{"formula": "MnCo4Te6", "sg": "R-3", "case": "(0001) biaxial strain, ε = -3%", "xc": "PET-OMat-S (machine-learned potential)", "remark": "not the ground state", "cell volume per atom [Å^3/atom]": 19.3}
{"formula": "Cd3STe2", "sg": "Imm2", "xc": "PBEsol", "computed smallest direct gap [eV]": 0.508}
{"formula": "MgB2GeN4", "sg": "I-42m", "xc": "HSE06", "computed smallest direct gap [eV]": 4.510, "isotropic shear modulus μ (Hill approximation) [GPa]": 159.0, "VRH Young's modulus [GPa]": 396.5, "elastic modulus C11 [GPa]": 384.0, "elastic modulus C12 [GPa]": 191.1, "elastic modulus C13 [GPa]": 178.6}
{"formula": "Rb3ClBr2", "sg": "P-3m1", "xc": "LDA", "bulk modulus [GPa]": 20}
{"formula": "C14H16Cu2N8S4", "sg": "P-1", "xc": "CHGNet 0.3.0+D3(BJ) (machine-learned potential)", "cell volume per atom [Å^3/atom]": 9.9, "experimental value": "volume 11.05 Å³/atom (100 K, diffraction)"}
{"formula": "C2N2S2Se", "sg": "Pnma", "case": "at 1 GPa", "xc": "rVV10", "computed E_gap [eV]": 1.75}
{"formula": "Ru3CuAl4", "sg": "Pmmm", "xc": "r2SCAN", "electronic density of states near the Fermi level (within about 0.2 eV) [states/eV per atom]": 0.221}
{"formula": "B3NP2", "sg": "P3m1", "xc": "r2SCAN", "remark": "doubtful: the result may have an error that comes from the set-up or the analysis", "B-site bond distance averaged over the first neighbor shell [angstrom]": 1.841}
{"formula": "C7H5AtO2", "sg": "P21", "xc": "MS-PBEl", "remark": "doubtful: it includes the strain energy of another functional's geometry", "formation energy from the elements [eV atom⁻¹]": -0.18}
{"formula": "TiTe3", "sg": "P4/mmm", "xc": "LDA", "formation energy from the elements [eV atom⁻¹]": -0.01}
{"formula": "WTi5Al2", "sg": "P-4m2", "xc": "BEEF-vdW", "remark": "doubtful: it includes the strain energy of another functional's geometry", "formation energy from the elements [eV atom⁻¹]": -0.18}
{"formula": "Hf4Nb3C6", "sg": "R-3m", "case": "same cell size and shape as Al4Nb3C6", "xc": "SOGGA11", "electronic density of states near the Fermi level (within about 0.4 eV) [states/eV per atom]": 0.430}
{"formula": "perovskite LaLuO3", "xc": "HSE06", "cell volume per atom [Å^3/atom]": 14.7}
{"formula": "InGeO3", "sg": "P-31m", "xc": "PBEsol", "Debye characteristic temperature from elastic data [K]": 388.4}
{"formula": "Hf4ZrSe8Te2", "sg": "P3m1", "case": "under an applied pressure of 6 GPa", "xc": "HSE06", "electronic density of states near the Fermi level (within about 0.4 eV) [states/eV per atom]": 0.130}
{"formula": "Zr2CoNiSi2", "sg": "C2/m", "xc": "HSE06", "Debye characteristic temperature from elastic data [K]": 558.5}